Simulation summary

formula & space group & case & experiment & theory & remark & result \\
\hline
hexafluorobutadiene adsorbed on amorphous Si3N4 with 4.3 NH2 and 4.3 NH per nm² & - & coverage 0.86 per nm², reacted: split into C4F5 (on N) and F (on Si), 1 C-F bond opened & - & r2SCAN+rVV10 & not checked against measurements; one small patch, and a learned potential made the glass; the surface is metastable, as it has a lower form; other products may be lower & reactive adsorption energy relative to the gas-phase molecule (negative = exothermic) -2.63 eV \\
V_O defect in the interface region of a-Al₂O₃ on a-InGaZnO₄ & - & 6.6 Å into the amorphous InGaZnO4 from interface 2, total charge +1, reaction: H in the O vacancy → the vacancy + H on a nearby anion & - & r2SCAN meta-GGA & one path at one site in one model; not checked against measurements & energy barrier from the initial state to the transition state 1.54 eV; Ea,rev 1.35 eV; reaction energy, ΔE 0.19 eV \\
clean (110) surface of tungsten & - & Mo(CO)6 adsorbed on a full inhibitor layer of pyridine (bound by pyridine → C5H4N* + ½ H2; 4.7 per nm²), 10 Pa gas pressure, 1.48 nm² cell & - & transition-state theory on rev-vdW-DF2//r2SCAN+rVV10 & not checked against measurements; with estimated vibrations & log10 θ_mol,eq (fractional, non-reactive) at 250 °C -10.2 \\
gaseous TaCl2(OEt) & - & name: dichloro(ethoxo)tantalum & - & ωB97M-V without VV10//ωB97X-D3(BJ) & spin-contaminated & total dipole moment 3.70 D \\
α-quartz SiO2 & P3221 & interstitial Cu, in its lowest form at each charge & - & DD-r2SCAN & the supercell may bias an open shell's anisotropy; not checked against measurements & dΔE_f/dε for (001) in-plane biaxial strain (positive in tension), q = +2, εF = 0 at the VBM -24 meV/%; strain sensitivity of the defect formation energy under [100] uniaxial tensile stress, signed minimum over orientations (q = +2, Fermi level at VBM) -30 meV/%; max. dE_f/dε over orientations (uniaxial stress ∥ [100], tensile ε > 0, q = +2, EF = E_VBM) 21 meV/% \\
gaseous Hf(SiH3)4 & - & name: tetrakis(silyl)hafnium & - & CCSD(T)//ωB97X-D3(BJ) & not checked against measurements & vertical ionization potential 9.17 eV; adiabatic ionization energy (rearranged cation) 7.02 eV; vertical first electron affinity 1.90 eV; electron affinity E(optimized neutral) − E(optimized anion) 2.21 eV; vertical electron detachment energy of the anion 2.37 eV \\
bulk crystalline ZrF₄ & C2/c & etch reaction ZrF4(s) + Hhfac(g) → ZrF3(hfac)(g) + HF(g) & - & rev-vdW-DF2//r2SCAN+rVV10 & only r2SCAN+rVV10 has a lab check's verdict & total reaction energy per atom removed 1.91 eV \\
interstitial H in amorphous Ga2O3 & - & 180-atom sample no. 5 & - & HISS + transition-state theory with r2SCAN prefactors & a learned potential made the glass; the activation energy is too high, to judge by measurements & trap-limited defect diffusivity at 100 °C as log10(D in cm²/s), EF at the CBM, trapping in charge state -1 -36.2; trap-limited defect diffusivity at 200 °C as log10(D in cm²/s), EF at the CBM, trapping in charge state -1 -28.9; trap-limited defect diffusivity at 300 °C as log10(D in cm²/s), EF at the CBM, trapping in charge state -1 -24.0; trap-limited defect diffusivity at 400 °C as log10(D in cm²/s), EF at the CBM, trapping in charge state -1 -20.6 \\
anatase TiO₂(001) surface hydroxylated with 4.7 singly coordinated (terminal) OH per nm² & - & reaction O-H* + AlMe3 → O-AlMe2* + CH4 (first ligand exchange), 1.28 nm² simulation cell & - & transition-state theory on rev-vdW-DF2//r2SCAN+rVV10 & r2SCAN+rVV10 missed its lab check on barriers & log10[k(100 °C)/s⁻¹], starting from the adsorbed state 9.6; log10[k(200 °C)/s⁻¹], starting from the adsorbed state 10.3; log10[k(300 °C)/s⁻¹], starting from the adsorbed state 10.7; log10[k(400 °C)/s⁻¹], starting from the adsorbed state 11.0 \\
a-InGaZnO (In:Ga:Zn = 10:1:1) & - & In atom (with a share of the trapped electrons; neighbours O at 2.08, 2.11, 2.21 and 2.42 Å; nearest metal In at 2.91 Å; 3.49 Å from the defect) at interstitial H (charge -1; as a hydroxyl; nearest metals Ga at 2.4 Å, In at 2.4 Å, Zn at 2.6 Å, In at 2.8 Å and In at 3.1 Å) & - & r2SCAN ΔSCF & not checked against measurements; a learned potential made the glass; metals trap two of the electrons, and in HSE06 such forms are almost never as stable as charge +1; includes a lasting rearrangement of the glass; without the cell's charged background, about 0.2 eV higher per unit of positive charge & In 3d core-level binding energy shift relative to the In average in the defect-free film -0.17 eV \\
gas-phase reaction CH3CHNC(CH3)NC(CH2)CH3 → CH3C(CH2)NCCH3 + CH3CHN & - & - & - & a collision-limit estimate on ωB97M-V//PBE0-D3(BJ) with Lindemann falloff & not checked against measurements & decadic logarithm of the maximum rate coefficient in s⁻¹ at 300 °C in 100 Pa of N₂ -9.9 \\
polar o-phase (Pca21) HfO₂ (001) film with 6 layers of metal ions and vacuum on both sides & - & polar axis ∥ c, 1×2 cell (52 Å²), per cell: 2 OH⁻ added on the (+) face, as many H⁺ on the (−) face, 2 mid-film Hf replaced by In, 1 O vacancy & - & LDA on r2SCAN+rVV10 geometries & not checked against measurements; sensitive to the arrangement of H; its sign can depend on which middle layer the dopants took & ΔE_vac(doped) − ΔE_vac(undoped) with ΔE_vac taken as positive minus negative polar face -1.37 eV \\
β-Ga₂O₃ (C2/m) containing F_O defects at 6.3×10²⁰ cm⁻³ (1.11% of all O sites) & - & charge-neutral periodic doping, site bonded to 3 gallium atoms (1 tetrahedral), cell fixed to the undoped r2SCAN lattice, dopant site symmetry m, no spin-orbit interaction & - & TASK on r2SCAN geometries & not checked against measurements; another form is close in energy, and other methods may prefer it & Fermi level referenced to the CBM in the charged, jellium-compensated undoped cell with as many conduction electrons 0.776 eV \\
ytterbium-doped HfO₂ in the polar Pca2_1 phase, Yb on 12.5% of cation sites with compensating V_O on 3.12% of O sites & - & zero pressure, one Hf₂₈Yb₄O₆₂ SQS & - & HSE06 hybrid DFT & - & mean static k value at fixed strain 21.6; static dielectric constant for E ∥ a (long axis), clamped cell 18.6; static relative permittivity εr along the b axis at constant strain 21.7; static dielectric constant along the polar c axis at fixed strain 24.4 \\
bare Ni(100) & - & - & - & r2SCAN+rVV10 & - & work function Φ 5.0 eV \\
ordered Hf₀.₅Zr₀.₅O₂ & P2₁ & zinc-for-hafnium substitution, ordered compound, μi set to the pure elements & - & HSE06 hybrid DFT & a hybrid suits this metal reservoir poorly; not checked against measurements & formation energy with the Fermi level at midgap 7.21 eV; most stable charge state with the Fermi level at midgap -2 e; ΔEf(q = 0) with the Fermi energy at the VBM 10.14 eV; ΔEf(q = -2) with the Fermi energy at the VBM 12.95 eV \\
bare monoclinic ZrO2(-111) & - & ordered monolayer of the thiol C11H24S (R-SH → RS* + H*, R = undecyl, H* on a surface anion), 4.51 molecules per nm², 2 per cell & - & rev-vdW-DF2 & not checked against measurements; protons moved, so the layer isn't quite the equation's product & energy change per molecule on reaction of the gas with the uncoated surface (negative if energy is released) -1.94 eV; ΔE_rxn per unit area (vs uncoated surface + gas, negative if exothermic) -8.8 eV/nm² \\
amorphous In-Ga-Zn oxide (In:Ga:Zn = 2:1:2) & - & In atom (bonded to 4 O at 2.02 to 2.12 Å), defect-free, quenched sample 2 & - & r2SCAN with semicore states & such values missed their lab check, which had only other elements; a learned potential made the glass; the sign means little, as η is near 1 & ¹¹⁵In NQCC (C_Q) -222 MHz \\
pseudomorphic Ir on Mg(0001) & - & - & - & DFT (PBEsol) & the same calculation in r2SCAN+rVV10 missed its lab check on wetting & ΔEf (ML 1) per atom vs. unstrained bulk metal, negative for wetting 1.62 eV; energy change per atom on transferring metal from its unstrained bulk to monolayer 2 1.17 eV; energy change per atom on transferring metal from its unstrained bulk to monolayer 3 0.67 eV; energy per unit area to cover the bare substrate with one monolayer taken from the bulk metal 2.97 J/m^2; binding energy per atom of the first monolayer relative to free atoms (positive = bound) 6.76 eV; E_buried − E_overlayer per film atom, for the first monolayer under the top substrate layer -1.48 eV \\
gas-phase dissociation AcOnBu → CH3CH2CH2CH2O + CH3CO & - & parent molecule: butyl acetate & - & B2GP-PLYP-D3(BJ)//ωB97X-D3(BJ) & not checked against measurements & D_0 4.18 eV \\
dangling bond of N3≡Si• type near the Si₃N₄ interface with both polar faces of Al₀.₂₅Ga₀.₇₅N & - & 1.0 Å into the amorphous Si3N4 from interface 2, the N face, (000-1), of Al0.25Ga0.75N against Si3N4, total charge 0, reaction: Si• + H2 → Si-H + H & - & r2SCAN meta-GGA & one path at one site in one model; the products have a lower arrangement; not checked against measurements & Ea,rev 0.13 eV; reaction energy, ΔE 0.44 eV \\
clean (111) surface of platinum & - & HfCl4 adsorbed on a full inhibitor layer of trimethoxy(propyl)silane (bound by Si(nPr)(OMe)3 → SiC6H15O3* + ½ H2; 1.8 per nm²), 1.67 nm² periodic slab model & - & transition-state theory on optB88-vdW//r2SCAN+rVV10 & not checked against measurements; with estimated vibrations & Arrhenius activation energy Ea,des for desorption of the intact molecule, T = 250 °C 1.26 eV; common logarithm of k_des in s⁻¹ for the molecularly adsorbed species leaving intact at 150 °C 1.1; common logarithm of k_des in s⁻¹ for the molecularly adsorbed species leaving intact at 250 °C 4.0; common logarithm of k_des in s⁻¹ for the molecularly adsorbed species leaving intact at 350 °C 5.9 \\
amorphous WO3 with 4.1 OH per nm² (a model of tungsten's native oxide) & - & reaction O-H* + MoO2Cl2 → O-MoO2Cl* + HCl at a full inhibitor layer of acetic acid (bound by AcOH + OH* → C2H3O2* + H2O; 3.4 per nm²), less one molecule per cell,, 1.46 nm² cell & - & r2SCAN+rVV10 & one patch of a glass that a learned potential made & atoms-in-molecules (AIM) charge of the reacting O atom at the transition state -1.13 e; atoms-in-molecules (AIM) charge of the reacting H atom at the transition state 0.50 e; atoms-in-molecules (AIM) charge of the reacting Mo atom at the transition state 2.60 e; atoms-in-molecules (AIM) charge of the reacting Cl atom at the transition state -0.53 e \\
gas-phase ion-pair formation e⁻ + Se(vinyl) → Se⁻ + C2H3⁺ + e⁻ & - & - & - & r2SCAN-D4//ωB97X-D3(BJ) & not checked against measurements & 0 K thermochemical threshold energy 9.91 eV \\
amorphous indium gallium oxide with an atomic In:Ga ratio of 1:2 & - & O atom (bonded to 1 In and 2 Ga; 3.30 Å from the defect) at interstitial H (charge -1; as a hydroxyl; nearest metals Ga at 2.3 Å, Ga at 2.6 Å, Ga at 2.7 Å, In at 2.8 Å and Ga at 3.1 Å) & - & HSE06 on r2SCAN geometries & such values missed their lab check; a learned potential made the glass; metals trap two of the electrons, and in HSE06 such forms are almost never as stable as charge +1; includes a lasting rearrangement of the glass & ¹⁷O quadrupolar coupling constant C_Q 2.40 MHz \\
gas-phase electron-impact dissociative ionization O₂CH + e⁻ → O⁺ + HCO + 2e⁻ & - & parent molecule: the neutral radical of the formato ligand & - & B2GP-PLYP-D3(BJ)//ωB97X-D3(BJ) & not checked against measurements & 0 K thermochemical threshold energy 17.69 eV \\
a-HfO₂ on a-InGaZnO₄ & - & model's 2 O atoms bonded to three Hf and one In in the amorphous HfO2 in a stack & - & PBEsol on HSE06 geometries & atoms' shifts narrowly missed their lab check; one small model of the interface; the band offset between the layers probably has the wrong sign & mean initial-state O 1s core-level shift (CLS), referenced to the average BE inside the a-InGaZnO₄ -0.18 eV; min ΔEB(O 1s, initial state) relative to the amorphous InGaZnO₄ interior mean -0.35 eV; maximum initial-state O 1s binding energy minus the corresponding average inside the amorphous InGaZnO₄ -0.02 eV \\
Ru(cyclo[CH2CHCHCHCHCH])(PhEt) adsorbed on Ru(10-15) & - & PhEt: ethylbenzene & - & optB88-vdW//rev-vdW-DF2 & the same calculation in rev-vdW-DF2 missed its lab check; some starts fell apart, so it may be short-lived & energy of formation from Ru(s), CH₄(g) and H₂(g) 9.71 eV \\
reaction Ru(Me-amd)2* → Ru(Me-amd)* + Me-amd* on Al-terminated RuAl(100) & - & Me-amd: N,N'-dimethylacetamidinate & - & optB88-vdW//rev-vdW-DF2 & this method puts whole depositions too far uphill & reaction energy E_rxn, non-interacting separate adsorbates -0.15 eV \\
N(CH₃)₂_ads + HCOOH_ads → HN(CH₃)₂_ads + HCOO_ads over Mo(110) & - & - & - & RPBE//rev-vdW-DF2 & - & activation barrier with respect to the separately adsorbed reactants 0.60 eV \\
wurtzite GaN with Sr on 8.33% of the cation sites and Si on 8.33% of the cation sites & - & stress-free, one quasi-random Ga40Sr4Si4N48 cell & - & r2SCAN+rVV10 & - & Bader charge of Ga (average) 1.65 e; Bader charge of Sr (average) 1.44 e; Bader charge of Si (average) 3.12 e; Bader charge of N (average) -1.75 e \\
NiAl & Pm-3m & (100) surface, outer planes as cut: Al/Ni/Al/Ni at depths of 0.0/1.4/2.9/4.3 Å & NiAl (CsCl structure (B2), Pm-3m): work function = 4.81 eV ((110) face, photoemission low-energy cutoff) & RPBE//rev-vdW-DF2 & not checked against measurements & work function Φ 3.9 eV \\